DFT results

WC+SOC run on intermetallic NiAg3 (P4/mmm, No. 123) finished: calculated electronic band gap = 0.00 eV
RS-DDH run on Cu2SnCl6 (copper tin chloride) (R3, No. 146) finished: calculated electronic band gap = 2.62 eV
HSE06 run on linzhiite (iron disilicide), -1.6% biaxial strain parallel to (001) finished: calculated electronic band gap = 0.00 eV [experiment: unstrained FeSi2 (beta (orthorhombic), Cmce): band gap = 0.81 eV (single crystal, 4 K, optical transmission)]
HSE06 run on intermetallic YAg2Ga2 (Fmmm, No. 69) finished: calculated electronic band gap = 0.00 eV